Within AM05, intermetallic NiAu2 (Cmmm) (remark: doubtful: it includes the strain energy of another functional's geometry) is found to have an enthalpy of formation of 0.13 eV atom⁻¹.

triniobium aluminide (Nb3Al) (P4/mmm) was studied in r2SCAN-L, where its enthalpy of formation equals -0.19 eV atom⁻¹. Measurements on Nb3Al (Pm-3n) find a formation enthalpy of -77 kJ/mol (powder, 298 K, Knudsen effusion vapour pressure).